Simulation summary

HSE06 + spin-orbit coupling run on C4H8BNaO4 (No. 15), mobile electrons finished: Seebeck coefficient at 600 K and a carrier concentration of 1e+18 cm⁻³ = -655 μV K⁻¹, Seebeck coefficient at 600 K and a carrier concentration of 1e+19 cm⁻³ = -456 μV K⁻¹, Seebeck coefficient at 600 K and a carrier concentration of 1e+20 cm⁻³ = -261 μV K⁻¹, Seebeck coefficient at 600 K and a carrier concentration of 1e+21 cm⁻³ = -88 μV K⁻¹
r²SCAN+U run on MoSnGaO6 (No. 102) finished: V/N = 11 A^3/atom
r²SCAN+U run on InCoF6 (No. 2) finished: root-mean-square displacement of Co along one axis at 298 K = 0.093 angstrom, root-mean-square displacement of In along one axis at 298 K = 0.097 angstrom, root-mean-square displacement of F along one axis at 298 K = 0.127 angstrom
HSE06 + spin-orbit coupling run on BiTeSe (No. 12) finished: intrinsic conductivity per unit relaxation time (σ/τ) along the best-conducting principal axis at T = 300 K = 0.58 ×10¹⁸ per Ω m s, intrinsic conductivity per unit relaxation time (σ/τ) along the best-conducting principal axis at T = 600 K = 2.4 ×10¹⁸ per Ω m s, intrinsic conductivity per unit relaxation time (σ/τ) along the best-conducting principal axis at T = 900 K = 5.8 ×10¹⁸ per Ω m s, electrical conductivity divided by relaxation time (undoped, second-best conducting axis, 300 K) = 0.32 ×10¹⁸ per Ω m s, electrical conductivity divided by relaxation time (undoped, second-best conducting axis, 600 K) = 1.8 ×10¹⁸ per Ω m s, electrical conductivity divided by relaxation time (undoped, second-best conducting axis, 900 K) = 5.4 ×10¹⁸ per Ω m s
r²SCAN+U run on BiMn3B4O12 (No. 5) finished: phonon free energy at 50 K = 97 meV/atom, phonon free energy at 100 K = 95 meV/atom, phonon free energy at 200 K = 88 meV/atom, phonon free energy at 298 K = 75 meV/atom, phonon free energy at 600 K = 5 meV/atom, phonon free energy at 1000 K = -139 meV/atom
r2SCAN meta-GGA run on Zr2YN3 (No. 139) finished: superconducting gap Δ = 1.3 meV, spread in the pairing gap Δ = 38 %, λL = 41 nm, SC coherence length (ξ) = 85 nm, γ (with electron-phonon mass enhancement) = 6.0 mJ/(K² mol of formula units), D(EF) including both spins = 0.25 per eV per atom
r²SCAN+U and HSE06 run on Mo2Ba3O8 (No. 5) finished: static dielectric constant κ = 20
r²SCAN + spin-orbit coupling run on Cs2Li2TiO4 (P-1), holes (remark: The holes are so heavy that they may hop rather than move in bands, which the calculation assumes) finished: Seebeck coefficient at 600 K and a carrier concentration of 1e+18 cm⁻³ = 779 μV K⁻¹, Seebeck coefficient at 600 K and a carrier concentration of 1e+19 cm⁻³ = 581 μV K⁻¹, Seebeck coefficient at 600 K and a carrier concentration of 1e+20 cm⁻³ = 383 μV K⁻¹, Seebeck coefficient at 600 K and a carrier concentration of 1e+21 cm⁻³ = 185 μV K⁻¹
r2SCAN meta-GGA run on Ti3SiN4 (No. 221) finished: formation energy per atom = -1.3 eV atom⁻¹
r2SCAN meta-GGA run on Ba3BO3P (No. 194), 300 K finished: lattice thermal conductivity κL of an individual 100 nm crystallite along the a axis = 1.4 W/(m K), lattice thermal conductivity along the b axis within a single 100 nm grain = 1.4 W/(m K), grain-interior phonon thermal conductivity parallel to c at 100 nm grain size = 0.99 W/(m K)
r2SCAN meta-GGA run on Gd2CF2 (No. 164), 600 K finished: median phonon mean free path for heat conduction = 9.0 nm, median group velocity of heat-carrying phonons = 2.6 km/s, κ-weighted median phonon relaxation time = 3.8 ps
r2SCAN meta-GGA run on Ho3CuSnS7 (P63) finished: elastic constant C11 = 119 GPa, elastic constant C12 = 43.7 GPa, elastic constant C13 = 49.2 GPa, elastic constant C33 = 85.0 GPa, elastic constant C44 = 31.7 GPa
r2SCAN meta-GGA run on ZnSrB2O5 (No. 5) finished: maximum Pockels coefficient r_max = 2.25 pm/V, largest EO figure of merit n³r = 11.1 pm/V, maximum electro-optic figure of merit n³r/ε (ε along the field) = 1.28 pm/V
r2SCAN meta-GGA run on rocksalt VN (No. 225) finished: zero-point lattice expansion ΔV/V = 0.64 % of volume, V(300 K) = 9.00 A^3/atom, density at 300 K = 5.99 g/cc, static-lattice bulk modulus = 264 GPa, B(0 K) = 257 GPa, B(300 K) = 255 GPa [experiment: volume 8.79 Å³/atom (diffraction), density 6.13 g/cm³ (298 K); VN (Fm-3m): bulk modulus 267.7 GPa (film, from elastic constants measured by line-focus acoustic microscopy)]
r²SCAN + spin-orbit coupling run on Cs3IO5 (No. 63), mobile electrons finished: Seebeck coefficient at 600 K and a carrier concentration of 1e+18 cm⁻³ = -526 μV K⁻¹, Seebeck coefficient at 600 K and a carrier concentration of 1e+19 cm⁻³ = -330 μV K⁻¹, Seebeck coefficient at 600 K and a carrier concentration of 1e+20 cm⁻³ = -151 μV K⁻¹, Seebeck coefficient at 600 K and a carrier concentration of 1e+21 cm⁻³ = -53 μV K⁻¹
HSE06 + spin-orbit coupling run on RhSi (P21/c) finished: intrinsic S at T = 300 K (DOS scattering model) = 2 μV K⁻¹, intrinsic S at T = 600 K (DOS scattering model) = 18 μV K⁻¹, intrinsic S at T = 900 K (DOS scattering model) = 27 μV K⁻¹
r²SCAN+U run on VCaSi2O6 (No. 15), 300 K finished: median phonon mean free path for heat conduction = 24 nm, median group velocity of heat-carrying phonons = 3.7 km/s, κ-weighted median phonon relaxation time = 5.7 ps
r²SCAN+rVV10 run on RbAs (No. 19), 300 K finished: median phonon mean free path for heat conduction = 7.2 nm, median group velocity of heat-carrying phonons = 1.1 km/s, κ-weighted median phonon relaxation time = 5.8 ps
r²SCAN + spin-orbit coupling run on In3Ru (No. 136), mobile electrons (remark: The undoped crystal's own electrons and holes change the coefficient by 10 μV/K or more up to 10¹⁹ per cm³ at 600 K and up to 10²⁰ at 900 K, and the second set's often at heavier doping and lower temperature too. Those values, of which some even have their sign reversed, hang on the gap, and on giving electrons and holes the same relaxation time. HSE06 gives these bands a gap of 0.56 eV) finished: Seebeck coefficient at 300 K and a carrier concentration of 1e+18 cm⁻³ = -588 μV K⁻¹, Seebeck coefficient at 300 K and a carrier concentration of 1e+19 cm⁻³ = -396 μV K⁻¹, Seebeck coefficient at 300 K and a carrier concentration of 1e+20 cm⁻³ = -224 μV K⁻¹, Seebeck coefficient at 300 K and a carrier concentration of 1e+21 cm⁻³ = -112 μV K⁻¹
r²SCAN+U run on CrLi3O4 (No. 19) finished: root-mean-square displacement of oxygen atoms along a at 298 K = 0.105 angstrom, rms vibrational amplitude of O in the b direction at 298 K = 0.096 angstrom, 298 K rms displacement ⟨u_c²⟩^(1/2) of oxygen atoms = 0.097 angstrom
r²SCAN + spin-orbit coupling run on Pb2O3 (No. 148), holes finished: peak τ-scaled power factor σS²/τ at 300 K = 21 ×10¹⁰ W/(m K² s), peak τ-scaled power factor σS²/τ at 600 K = 36 ×10¹⁰ W/(m K² s), peak τ-scaled power factor σS²/τ at 900 K = 42 ×10¹⁰ W/(m K² s)
r²SCAN + spin-orbit coupling run on BaSc2F8 (C2/m), electrons (remark: The electrons are so heavy that they may hop rather than move in bands, which the calculation assumes) finished: Seebeck coefficient at 600 K and a carrier concentration of 1e+18 cm⁻³ = -819 μV K⁻¹, Seebeck coefficient at 600 K and a carrier concentration of 1e+19 cm⁻³ = -621 μV K⁻¹, Seebeck coefficient at 600 K and a carrier concentration of 1e+20 cm⁻³ = -422 μV K⁻¹, Seebeck coefficient at 600 K and a carrier concentration of 1e+21 cm⁻³ = -224 μV K⁻¹
HSE06 + spin-orbit coupling run on SnB2O3F2 (No. 157), holes finished: Seebeck coefficient at 900 K and a carrier concentration of 1e+18 cm⁻³ = 803 μV K⁻¹, Seebeck coefficient at 900 K and a carrier concentration of 1e+19 cm⁻³ = 604 μV K⁻¹, Seebeck coefficient at 900 K and a carrier concentration of 1e+20 cm⁻³ = 407 μV K⁻¹, Seebeck coefficient at 900 K and a carrier concentration of 1e+21 cm⁻³ = 217 μV K⁻¹
r2SCAN meta-GGA run on cubic perovskite CaRbF3 finished: E_hull = 0.0 meV/atom, cohesive energy of the solid = 4.81 eV atom⁻¹, calculated density = 3.44 g/cc [experiment: density 3.429 g/cm³ (cubic perovskite, 298 K, X-ray density)]